{"compound": "triclinic C9H14ClNO4", "space_group": "P-1", "method": "r²SCAN+rVV10", "volume [A^3/atom]": 9, "observed": "volume 9.43 Å³/atom (293 K, diffraction)"}
{"compound": "vacancy-ordered double perovskite rubidium hexabromotitanate(IV)", "method": "r²SCAN+rVV10", "n-type DOS effective mass [m₀]": 7.7, "electron effective density of states (Nc) at 300 K [per cm³]": 5.3e+20, "energy offset of the second conduction band from the first [eV]": 0.00, "effective hole mass [m₀]": 1.4, "hole DOS mass m_dh [m₀]": 5.6, "valence band effective density of states N_v at 300 K [per cm³]": 3.4e+20}
{"compound": "C34H20CaO8", "space_group": "P-1", "method": "r²SCAN+rVV10", "C44 [GPa]": 17.3, "C55 [GPa]": 22.8, "C66 [GPa]": 7.3, "C14 [GPa]": -7.0, "C15 [GPa]": 15.0, "C16 [GPa]": -3.0}
{"compound": "monoclinic thallium(I) metaphosphate (TlPO3)", "space_group": "P2_1/c", "method": "r²SCAN", "shear modulus G [GPa]": 8.9, "Young's modulus of elasticity [GPa]": 24.3, "transverse contraction ratio": 0.36, "calculated density [g/cc]": 5.74, "bulk modulus −V(∂P/∂V) [GPa]": 28.4, "universal anisotropy index (5G_V/G_R + K_V/K_R − 6)": 3.0}
{"compound": "tetragonal Pt5MnAs", "space_group": "P4/mmm", "method": "r²SCAN", "fractional change in magnetic moment per fractional change in volume": 0.24, "bulk modulus −V(∂P/∂V) [GPa]": 209}
{"compound": "C14 Mg2Y", "method": "r²SCAN", "volume [A^3/atom]": 26, "observed": "volume 25.47 Å³/atom (diffraction)"}
{"compound": "tetragonal Zn5Mg4Sc", "space_group": "P4/mmm", "method": "r²SCAN", "average volume of scandium atoms by Bader partitioning [Å3]": 12.5, "average volume of magnesium atoms by Bader partitioning [Å3]": 6.4, "average volume of zinc atoms by Bader partitioning [Å3]": 27.4}
{"compound": "beta-dimagnesium diphosphate", "space_group": "C2/m", "method": "r²SCAN", "C11 [GPa]": 240, "C12 [GPa]": 51.6, "C13 [GPa]": 83.5, "C22 [GPa]": 221, "C23 [GPa]": 112, "C33 [GPa]": 231}
{"compound": "rhombohedral MnCd3Cl8", "space_group": "R-3m", "method": "r²SCAN+U+rVV10", "maximum spin moment within an atomic sphere [μ_B]": 4.52}
{"compound": "quadruple perovskite Ru4Cu3NdO12", "method": "r²SCAN+U", "EFG tensor eigenvalue V_zz for Cu [×10²¹ V/m²]": -8.08, "asymmetry parameter of the electric field gradient at Cu": 0.32, "unsigned quadrupole coupling constant (QCC) of Cu [MHz]": 43.0, "highest zero-field quadrupole resonance frequency of the Cu nuclei [MHz]": 21.9, "EFG tensor eigenvalue V_zz for Ru [×10²¹ V/m²]": -4.04, "asymmetry parameter of the electric field gradient at Ru": 0.94}
{"compound": "monoclinic Sn3Na4F10", "space_group": "C2/c", "method": "r²SCAN", "Sn 5s electron count per atom (filled states)": 1.6, "band center ε_5s − E_VBM of occupied Sn states [eV]": -3.36, "Sn 5p electron count per atom (filled states)": 1.0, "band center ε_5p − E_VBM of occupied Sn states [eV]": -2.90, "F 2p electron count per atom (filled states)": 5.7, "band center ε_2p − E_VBM of occupied F states [eV]": -3.66}
{"compound": "cubic InZnAu", "space_group": "F-43m", "method": "r²SCAN", "distance between the nearest gold and indium atoms [Å]": 2.73, "distance between the nearest gold and zinc atoms [Å]": 2.73}